rhombohedral MgAl2O4 [R3m, No. 160], -0.5% (0001) biaxial strain / LAK / hole mass (harmonic mean over directions) 1.864 m_e / energy relative to the unstrained cell 0.822 meV/atom / mean in-plane stress, positive in tension -2.396 GPa
α-quartz-type CO2, 7.5 GPa / DFT (PBEsol) (remark: without LO-TO splitting) / highest zone-center phonon frequency 1209 cm⁻¹ [lab value: CO2 (alpha-CO2 (cubic), Pa-3): highest zone-centre phonon = 2344 cm⁻¹ (film, 65 K, infrared transmission spectroscopy)]
monoclinic Ga2Al2N3Sb [Pm, No. 6], -2.25% (001) biaxial strain / DFT (LDA) / volume 13.9 Å³ per atom
monoclinic ordered Sn0.5Ge1.5SiN4 [Pm, No. 6], +0.5% (001) biaxial strain / HSE06@PBE / calculated smallest direct gap 3.893 eV
NaLiNb2O6 [R3] / PBE0@PBE / calculated band gap 5.83 eV
monoclinic ordered In0.5Ga0.5P0.625As0.375 [Cm, No. 8], uniaxial strain ∥ [010]: +1.6% / PBE+D3(BJ) / hole mass (harmonic mean over directions) 0.106 m_e / energy relative to the unstrained cell 1.796 meV/atom / uniaxial stress, positive in tension 1.481 GPa
monoclinic ordered Sn0.25Ge0.75O2 [P2, No. 3], uniaxial strain ∥ [001]: +2%, transverse dimensions constant / rigid-ion Morse (force field) / energy relative to the unstrained cell 5.675 meV/atom / uniaxial stress, positive in tension 8.936 GPa
monoclinic ordered Mg0.25Cd0.25Zn0.5O [Pm, No. 6], under +1.5% shear between [100] and [010] / PBE0@PBE / calculated band gap 3.05 eV
trigonal V5Mn5Si6 [P31m, No. 157] / MACE-MPA-0 (machine-learned potential) (remark: not the ground state) / lowest optical phonon at the zone centre (negative if imaginary) 107.9 cm⁻¹
tetragonal TeSe [P4/mmm, No. 123] / DFT (PBEsol) / volume 26.2 Å³ per atom
orthorhombic ordered In0.625Sc0.375N [P222, No. 16] / SevenNet-l3i5 (machine-learned potential) / formation energy -0.57 eV per atom
cubic Cr2CoGa [Fm-3m, No. 225] / SevenNet-l3i5 (machine-learned potential) / volume 12.4 Å³ per atom
rhombohedral BiFeO3 [R3c, No. 161], 15 GPa / LDA+U / net magnetic moment 0.00 μB per atom [lab value: BiFeO3 (perovskite): saturation moment per atom = 0.01 μB (in a saturating field, 5 K, weak ferromagnetism of canted antiferromagnet, epitaxial film, SQUID magnetometry)]
tetragonal ordered PbZr0.5Ti0.5O3 [P4/mmm, No. 123] / WC (remark: doubtful) / hole mass (harmonic mean over directions) 1.642 m_e
cubic AlN [F-43m, No. 216], 3 GPa / DFT (PBEsol) / mean electron effective mass 0.36 electron masses
trigonal Hg2ZnS3 [P3m1, No. 156] / DFT (PBE) (remark: doubtful: the k-mesh, or the interpolation on it, may be too coarse) / elastic constant C44 16.99 GPa / Poisson's ratio (Hill average) 0.351 / longitudinal speed of sound in a polycrystal 3.506 km/s / transverse speed of sound in a polycrystal 1.678 km/s / elastic Debye temperature 193.2 K
VSiC2 [P63mc] / DFT (PBE) (remark: without LO-TO splitting) / highest zone-center phonon frequency 753 cm⁻¹
In2NP [P3m1], +1.6% uniaxial strain along [1-100] / DFT (PBEsol) / calculated band gap 0.00 eV
VSeTe, sheet / HSEsol (remark: doubtful) / ionization potential 5.11 eV
cubic Cs2SnI6 [Fm-3m, No. 225], +1.5% (001) biaxial strain / DFT (r2SCAN) / volume 46.7 Å³ per atom [lab value: unstrained Cs2SnI6 (Fm-3m): volume = 43.67 Å³/atom (293 K, diffraction)]
monoclinic ordered In0.5Ga0.25Al0.25As [Cm, No. 8] / PBE+D3 / formation energy -0.32 eV per atom
Co2Ni3Si10 [R-3m] / DFT (PBEsol) / calculated band gap 0.00 eV
FePt [Pm-3m] / PW91 (remark: not the ground state) / density of states within about 0.2 eV of the Fermi level 1.401 states/eV per atom / mean Fermi velocity 3.152 10⁵ m/s / spin polarisation near the Fermi level -78.10 % / largest spin moment on one atom 3.120 μB [lab value: FePt (P4/mmm): ordered moment = 2.8 μB (for Fe)]
hexagonal TaWS2Se2 [P-6m2, No. 187] / PBE+D3(BJ) / resistivity times mean free path, ρλ (along c) 349.7 10⁻¹⁶ Ω m²